Simulation summary

crystal & symmetry & measured & method & remark & result \\
\hline
AsSeI & P21/c & - & RPBE & it relaxed far from the starting structure & formation energy from the elements -0.2 eV atom⁻¹ \\
wulfenite (PbMoO4) & I41/a & volume = 14.88 Å³/atom (diffraction) & r²SCAN+D3 & D3 may have made this false & atomic volume 15 Å^3/atom \\
chalcopyrite LiGaTe2 & - & - & HSE06+D3 & - & atomic volume 28 Å^3/atom \\
Li2B4O7 & I41cd & - & RPBE & it relaxed far from the starting structure & clamped-ion dielectric permittivity ε(∞) 2.45 \\